rhombohedral GaTe (space group R3m)
functional: HSE06+D3
V/N: 28.7 Å3/atom
expt.: GaTe (C2/m): volume = 29.94 Å³/atom (diffraction)

rock-salt LaTe (space group Fm-3m), (100) surface
functional: r2SCAN
E_vac − E_F: 2.80 eV